{"compound": "La2Nb2O7", "space_group": "Fd-3m", "method": "DFT-r2SCAN", "remark": "the magnetic order is undecided", "maximum magnetic moment on an individual atom [μB]": 0.47, "saturation magnetisation μ_0M_s [T]": 0.00, "magnitude of the spin polarisation of the Fermi-level density of states [%]": 0.00, "energy advantage of parallel spin alignment over the best alternative arrangement [meV per magnetic atom]": -3}
{"compound": "LaMnHfO₅", "space_group": "No. 62", "method": "r2SCAN+U", "maximum magnetic moment on an individual atom [μB]": 3.32, "saturation magnetisation μ_0M_s [T]": 0.00, "energy advantage of parallel spin alignment over the best alternative arrangement [meV per magnetic atom]": -1}
{"compound": "Ag₂HfIrO₅", "space_group": "No. 12", "method": "DFT-r2SCAN", "remark": "the magnetic order is undecided", "maximum magnetic moment on an individual atom [μB]": 0.47, "saturation magnetisation μ_0M_s [T]": 0.00, "energy advantage of parallel spin alignment over the best alternative arrangement [meV per magnetic atom]": 0.0}
{"compound": "NiO", "space_group": "No. 194", "method": "DFT-r2SCAN", "maximum magnetic moment on an individual atom [μB]": 1.55, "saturation magnetisation μ_0M_s [T]": 0.00, "energy advantage of parallel spin alignment over the best alternative arrangement [meV per magnetic atom]": -134, "measured": "NiO (Fm-3m): ordered moment = 2.2 μB (for Ni, 300 K, magnetic X-ray scattering)"}
{"compound": "Mn₃HTe₂Br", "space_group": "No. 17", "method": "HSE06+D3", "maximum magnetic moment on an individual atom [μB]": 4.32, "saturation magnetisation μ_0M_s [T]": 0.00}
{"compound": "MnWSiS₆", "space_group": "No. 14", "method": "r2SCAN+rVV10", "maximum magnetic moment on an individual atom [μB]": 2.80, "saturation magnetisation μ_0M_s [T]": 0.00, "energy advantage of parallel spin alignment over the best alternative arrangement [meV per magnetic atom]": -38}
{"compound": "Bi₂CrSbS₆", "space_group": "No. 31", "method": "r2SCAN+rVV10", "maximum magnetic moment on an individual atom [μB]": 2.75, "saturation magnetisation μ_0M_s [T]": 0.15, "energy advantage of parallel spin alignment over the best alternative arrangement [meV per magnetic atom]": 2}
{"compound": "HgNi₆O₇", "space_group": "No. 164", "method": "r2SCAN+U", "maximum magnetic moment on an individual atom [μB]": 1.67, "saturation magnetisation μ_0M_s [T]": 0.00, "energy advantage of parallel spin alignment over the best alternative arrangement [meV per magnetic atom]": -88}
{"compound": "La4Co4Tl", "space_group": "Cmc21", "method": "DFT-r2SCAN", "remark": "the magnetic order is undecided", "maximum magnetic moment on an individual atom [μB]": 1.66, "saturation magnetisation μ_0M_s [T]": 0.00, "magnitude of the spin polarisation of the Fermi-level density of states [%]": 0.00, "energy advantage of parallel spin alignment over the best alternative arrangement [meV per magnetic atom]": -2}
{"compound": "Ti₅N₄", "space_group": "No. 87", "method": "DFT-r2SCAN", "remark": "the magnetic order is undecided", "maximum magnetic moment on an individual atom [μB]": 0.15, "saturation magnetisation μ_0M_s [T]": 0.00, "magnitude of the spin polarisation of the Fermi-level density of states [%]": 0.00, "energy advantage of parallel spin alignment over the best alternative arrangement [meV per magnetic atom]": -3}
{"compound": "Sc₂Sn", "space_group": "No. 62", "method": "DFT-r2SCAN", "maximum magnetic moment on an individual atom [μB]": 0.58, "saturation magnetisation μ_0M_s [T]": 0.31, "magnitude of the spin polarisation of the Fermi-level density of states [%]": 28, "energy advantage of parallel spin alignment over the best alternative arrangement [meV per magnetic atom]": 34}
{"compound": "ScMn₃P₃", "space_group": "No. 8", "method": "r2SCAN+rVV10", "maximum magnetic moment on an individual atom [μB]": 3.82, "saturation magnetisation μ_0M_s [T]": 0.20, "magnitude of the spin polarisation of the Fermi-level density of states [%]": 3, "energy advantage of parallel spin alignment over the best alternative arrangement [meV per magnetic atom]": -100}
{"compound": "Zn₃AlCrN₄", "space_group": "No. 31", "method": "DFT-r2SCAN", "remark": "the magnetic order is undecided", "maximum magnetic moment on an individual atom [μB]": 0.92, "saturation magnetisation μ_0M_s [T]": 0.11, "magnitude of the spin polarisation of the Fermi-level density of states [%]": 85, "energy advantage of parallel spin alignment over the best alternative arrangement [meV per magnetic atom]": 0.0}
{"compound": "SrNb", "space_group": "No. 164", "method": "DFT-r2SCAN", "maximum magnetic moment on an individual atom [μB]": 0.31, "saturation magnetisation μ_0M_s [T]": 0.00, "magnitude of the spin polarisation of the Fermi-level density of states [%]": 4, "energy advantage of parallel spin alignment over the best alternative arrangement [meV per magnetic atom]": 38}
{"compound": "In₃MoO₆", "space_group": "No. 146", "method": "r2SCAN+U", "maximum magnetic moment on an individual atom [μB]": 1.80, "saturation magnetisation μ_0M_s [T]": 0.00, "energy advantage of parallel spin alignment over the best alternative arrangement [meV per magnetic atom]": -3}
{"compound": "CaRu₂O₆", "space_group": "No. 162", "method": "DFT-HSE06", "maximum magnetic moment on an individual atom [μB]": 1.57, "saturation magnetisation μ_0M_s [T]": 0.00, "energy advantage of parallel spin alignment over the best alternative arrangement [meV per magnetic atom]": -88}